## ordered Sc0.5Ga0.5BN2 (P-42m), ε_[110] = +1.6%, uniaxial
PBEsol results
calculated Eg (direct): 2.543 eV

## Sr2ZrTiO6 (P4/mmm)
HSE03 results
calculated Eg (direct): 3.471 eV

## ordered Mg0.25Zn0.75S (Pmm2)
HSE06@PBE results
calculated Eg (direct): 3.379 eV
experimental value: Mg0.25Zn0.75S (alloy, P63mc): band gap = 3.95 eV (film, 300 K, optical transmission)

## YLaSiGeO7 (P1)
PBEsol results
calculated Eg (direct): 4.335 eV

## indium gold oxide (InAu7O4) (C2/m)
GW (G0W0 from PBE) results
calculated Eg (direct): 1.032 eV

## YH2F (P4/mmm), 3 GPa
r2SCAN results
calculated Eg (direct): 2.839 eV

## SiPH6F, free-standing 2D crystal
PW91 results
calculated Eg (direct): 5.395 eV

## SbP4TaO10 (Pc), (010) in-plane biaxial strain of -1.5%, no out-of-plane cell relaxation
PBE results
calculated Eg (direct): 1.602 eV

## BiAlO3 (R3m), +1.5% biaxial strain in the (0001) plane, other dimensions held
HSE06@PBE results
calculated Eg (direct): 4.098 eV

## Ga3Al4P2As5 (Cm)
HSE06@PBE results
calculated Eg (direct): 2.369 eV

## ZnPbO2 (P4mm), -3% uniaxial strain along [100]
RPBE results
calculated Eg (direct): 2.208 eV

## titanium tin sulfide (TiSnS4) (P3m1), 0.5 GPa
HSE06 results
calculated Eg (direct): 1.381 eV

## yttrium gallium nitride (YGaN2) (P3m1)
GW (G0W0 from PBE) results
calculated Eg (direct): 2.034 eV

## zirconium oxide (ZrO2) (C2/m)
LAK results
calculated Eg (direct): 5.274 eV
experimental value: ZrO2 (monoclinic, P21/c): smallest direct gap = 5.3 eV (electron energy loss spectroscopy)

## c-BN, 3 GPa
optB88-vdW results
calculated Eg (direct): 8.885 eV
experimental value: BN (hexagonal (layered), P63/mmc): smallest direct gap = 6.42 eV (film, 300 K, photocurrent excitation spectroscopy)

## NaBiS2 (R-3m), -1.6% biaxial strain in the (0001) plane
HSE06@PBE results
calculated Eg (direct): 2.341 eV
experimental value: NaBiS2 (alloy, Fm-3m): band gap = 1.4 eV (nanostructure, optical absorption)